Simulation summary

In the lab, unstrained ZrO2 (P21/c) shows a volume of 11.74 Å³/atom (diffraction). With rigid-ion Morse (force field), we obtain for monoclinic ZrO2 in P21/c (-0.8% biaxial strain in the (010) plane) an atomic volume of 12 Å^3/atom.
Calculations on NaLiTa2S6 in Cmmm, orthorhombic with MACE-MPA-0 (machine-learned potential) yield an atomic volume of 21 Å^3/atom.
With DFT (LDA), we obtain for Zn2SeTe in P1, triclinic an atomic volume of 25 Å^3/atom.
With DFT-r2SCAN, we obtain for Cd3Al2Ge3C2 in P-6m2, hexagonal (at p = 3 GPa) an atomic volume of 18 Å^3/atom.
With DFT-PBEsol, we obtain for zinc-blende SiGe in F-43m an atomic volume of 21 Å^3/atom.
With MACE-MPA-0 (machine-learned potential), we obtain for TaNb2N3 in Amm2, orthorhombic (uniaxial strain ε = +3% along [010]) an atomic volume of 11 Å^3/atom.
With MACE-MPA-0 (machine-learned potential), we obtain for PdNi in C2/m an atomic volume of 13 Å^3/atom.
With MACE-MPA-0 (machine-learned potential), we obtain for CdHg3S3Te in Pmm2, orthorhombic an atomic volume of 24 Å^3/atom.
Measurements on unstrained Gd2O2Se (P-3m1) find a volume of 17.81 Å³/atom (diffraction). With MACE-MPA-0 (machine-learned potential), we obtain for gadolinium oxyselenide in P-3m1, trigonal (uniaxial strain ε = -3.6% along [0001]) an atomic volume of 18 Å^3/atom.
With DFT (LDA), we obtain for Cd3HgSe4 in R3m, rhombohedral an atomic volume of 28 Å^3/atom.
Calculations on TlGaSSe in P-6m2, hexagonal with PBE+D3(BJ) yield an atomic volume of 26 Å^3/atom.
Calculations on GaAlNAs in Pmm2 with DFT-PBE yield an atomic volume of 17 Å^3/atom.
When CdTe (F-43m) is measured, the volume is 34.01 Å³/atom (diffraction). Calculations on wurtzite cadmium telluride in P63mc, hexagonal with DFT-PBEsol yield an atomic volume of 34 Å^3/atom.
With SevenNet-l3i5 (machine-learned potential), we obtain for Sc3Ga2AlN6 in Cm, monoclinic an atomic volume of 13 Å^3/atom.
Calculations on Ni7Al2Ga2 in P-6m2, hexagonal (-1% (0001) biaxial strain) with DFT-PBE yield an atomic volume of 12 Å^3/atom.
Calculations on Li8HfO6 in R-3, rhombohedral with MACE-MPA-0+D3(BJ) (machine-learned potential) yield an atomic volume of 9 Å^3/atom.
Calculations on BaCaTi2O6 in Amm2, orthorhombic with DFT-r2SCAN yield an atomic volume of 12 Å^3/atom.
With DFT-PBEsol, we obtain for CuInPCl in I212121, orthorhombic an atomic volume of 23 Å^3/atom.
Experimentally, NaLuS2 (R-3m) has a volume of 21.69 Å³/atom (300 K, diffraction). Calculations on sodium lutetium sulfide in R-3m, rhombohedral with DFT-PBEsol yield an atomic volume of 21 Å^3/atom.
With MACE-MPA-0 (machine-learned potential), we obtain for RuTeSe in Pmn21, orthorhombic an atomic volume of 21 Å^3/atom.
With rSCAN, we obtain for Zn4SeS3 in P-43m (at 5 GPa) an atomic volume of 19 Å^3/atom.
With vdW-DF, we obtain for PbSnTe2 in P4/mmm, tetragonal (uniaxial strain ε = +0.75% along [100]) an atomic volume of 37 Å^3/atom.
Calculations on Ti2AlN in P63/mmc, hexagonal (-1% (0001) biaxial strain) with PET-MAD-S 1.6 (machine-learned potential) yield an atomic volume of 13 Å^3/atom.
Measurements on WC (P-6m2) find a volume of 10.32 Å³/atom (diffraction). With rSCAN, we obtain for hexagonal tungsten carbide an atomic volume of 10 Å^3/atom.
With PET-OMat-S (machine-learned potential), we obtain for Pb3ZrTi2O9 in Pmm2 (+2% biaxial strain in the (010) plane) an atomic volume of 15 Å^3/atom.
With PET-OMAD-S (machine-learned potential), we obtain for Sn3C2Ge in P3m1 an atomic volume of 19 Å^3/atom.
With DFT (LDA), we obtain for Al2NP in R3m (-0.5% uniaxial strain along [1-100]) an atomic volume of 15 Å^3/atom.
Calculations on K3NaCrCl6 in R-3m (at 2 GPa) with DFT-PBEsol yield an atomic volume of 26 Å^3/atom.
In experiments on Ti (P63/mmc), the volume is 17.66 Å³/atom (diffraction). With DFT-r2SCAN, we obtain for hcp titanium an atomic volume of 17 Å^3/atom.
With DFT-PBE, we obtain for PbHgSSe in Pmm2, orthorhombic an atomic volume of 28 Å^3/atom.
Experiment gives CuInO2 (R-3m) a volume of 13.60 Å³/atom (diffraction). Calculations on 2H delafossite copper indium oxide with rev-vdW-DF2 yield an atomic volume of 14 Å^3/atom.
With DFT-PBEsol, we obtain for YScSi2O7 in C2, monoclinic (+1% (010) biaxial strain) an atomic volume of 12 Å^3/atom.